DFT results

Zr2As (I4/mmm), +1% uniaxial strain along [001] | r2SCAN meta-GGA | V/N: 19.8 Å³ per atom
HfZrSe2Te2 (P2/m) | rVV10 | V/N: 28.8 Å³ per atom
TaCr2Mn (F-43m) | HSE06 hybrid DFT | V/N: 12.6 Å³ per atom
K4IClBr2 (I-4) | WC | V/N: 49.6 Å³ per atom
Au2NiIn intermetallic (I-4m2) | r²SCAN+rVV10 | V/N: 16.2 Å³ per atom
Rb2Sb2STe3 (P1) | r2SCAN meta-GGA | V/N: 41.3 Å³ per atom
VAu2 intermetallic (Immm) | DFT (PBEsol) (remark: not the ground state) | V/N: 15.9 Å³ per atom; vs lab value: VAu2 (Cmcm): volume 15.93 Å³/atom (diffraction)
magnesium mercury zinc sulfide MgHgZnS3 (Pmm2) | PET-OMat-S (machine-learned potential) | V/N: 23.3 Å³ per atom
AcSCl (F-43m), under biaxial strain of -1% in the (111) plane | HSE06 hybrid DFT | V/N: 28.8 Å³ per atom
Ag2Pd2AuSn intermetallic (P1) | PET-OMat-S (machine-learned potential) | V/N: 17.5 Å³ per atom
HfSn2S4Se2 (P-3m1) | rev-vdW-DF2 | V/N: 24.0 Å³ per atom
InGaSbAs (Cc) | HSE06 hybrid DFT | V/N: 28.5 Å³ per atom
Sr8RuIr3 intermetallic (Pm-3m) | HSE06 hybrid DFT | V/N: 31.7 Å³ per atom
KNS3 (R3m) | rev-vdW-DF2 | V/N: 23.0 Å³ per atom
bismuthinite (Bi2S3) (Pnma), under biaxial strain of -0.75% in the (100) plane | rVV10 | V/N: 25.8 Å³ per atom; vs lab value: unstrained Bi2S3 (Pnma): volume 24.91 Å³/atom (diffraction)
barium bismuth oxide BaBi2O4 (Cmcm) | r2SCAN meta-GGA | V/N: 17.4 Å³ per atom
MgZn3S2Te2 (C2) | r2SCAN meta-GGA | V/N: 24.7 Å³ per atom
Cd2SnSeS3 (Cm) | DFT (PBEsol) | V/N: 26.5 Å³ per atom
Ca3SbIBr2 (P4/mmm) | optB88-vdW | V/N: 33.4 Å³ per atom
Co2Sn3Pb intermetallic (Fmm2), at 2 GPa | r²SCAN+SOC | V/N: 18.3 Å³ per atom
MgCd2Zn2S5 (Imm2) | WC | V/N: 22.5 Å³ per atom
Al7GaP3As4Sb (Pm) | PET-OMat-S+D3(BJ) (machine-learned potential) | V/N: 22.5 Å³ per atom
SrCa2Al intermetallic (P4/mmm) | DFT-LDA | V/N: 33.3 Å³ per atom
NbRuIrCu intermetallic (Pmmm) | DFT (PBEsol) | V/N: 14.0 Å³ per atom